Simulation summary

Calculations on TaPd6Cu5 (space group No. 65) with DFT (r2SCAN) yield a cell volume per atom of 13.7 Å3/atom.
With r²SCAN+U, we obtain for Pb3Cr2(PO4)4 (space group No. 14) a cell volume per atom of 13.4 Å3/atom. As measured, it has a volume of 13.24 Å³/atom (293 K, diffraction).
With DFT (r2SCAN), we obtain for Sr2MgF6 (space group No. 14) a cell volume per atom of 14.8 Å3/atom.
With DFT (r2SCAN), we obtain for Pr2Co15Ga2 (space group No. 166) a cell volume per atom of 13.3 Å3/atom.